DFT results

Calculations on VO (#166) with PBE yield a lattice constant a of 3.194 Å, a lattice constant c of 6.555 Å, a density of 5.759 g/cm³ and a mean distance to the nearest neighbour of 2.143 Å. In experiments on VO (Fm-3m), the density is 5.758 g/cm³.
With PBE+D3(BJ), we obtain for HfSSe (#156) (+2% (0001) biaxial strain) a lattice constant a of 3.729 Å, a lattice constant c of 5.875 Å, a density of 6.795 g/cm³, a mean distance to the nearest neighbour of 2.594 Å, a shortest distance from Hf to its first shell of neighbours of 2.549 Å and a longest distance from Hf to its first shell of neighbours of 2.684 Å.
With PBE+U, we obtain for Li₅Cr₄CoO₁₀ (#166) a lattice constant a of 2.942 Å and a lattice constant c of 72.10 Å.
With PBE, we obtain for Ba₂ZrTiO₆ (#123) a lattice constant a of 5.817 Å, a lattice constant c of 4.150 Å, a density of 6.027 g/cm³, a mean distance to the nearest neighbour of 2.201 Å, a shortest distance from Ba to its first shell of neighbours of 2.909 Å and a longest distance from Ba to its first shell of neighbours of 2.922 Å.
With r2SCAN, we obtain for LiAgCl₂ (#166) a lattice constant a of 3.750 Å, a lattice constant c of 18.93 Å, a density of 4.012 g/cm³, a mean distance to the nearest neighbour of 2.638 Å, a shortest distance from Ag to its first shell of neighbours of 2.768 Å and a longest distance from Ag to its first shell of neighbours of 2.768 Å.
With PBE, we obtain for V₄CP₂ (#189) a lattice constant a of 9.540 Å, a lattice constant c of 3.156 Å, a density of 5.561 g/cm³, a mean distance to the nearest neighbour of 2.132 Å, a shortest distance from C to its first shell of neighbours of 2.014 Å and a longest distance from C to its first shell of neighbours of 2.094 Å. In experiments on it, a = 9.567, c = 3.166 Å (X-ray diffraction).
With PBE+D3(BJ), we obtain for AlB7P8 (Imm2) a lattice constant a of 3.274 Å, a lattice constant b of 27.70 Å, a lattice constant c of 5.762 Å, a density of 2.228 g/cm³ and a mean distance to the nearest neighbour of 1.882 Å.
With PBE, we obtain for LaAlO₃ (#140) (-1% [001] uniaxial strain) a lattice constant a of 5.412 Å, a lattice constant c of 7.607 Å, a density of 6.376 g/cm³, a mean distance to the nearest neighbour of 2.039 Å, a shortest distance from O to its first shell of neighbours of 1.902 Å and a longest distance from O to its first shell of neighbours of 1.929 Å. Measurements on unstrained LaAlO3 (perovskite, R-3c) find a density of 6.532 g/cm³ (from unit-cell volume).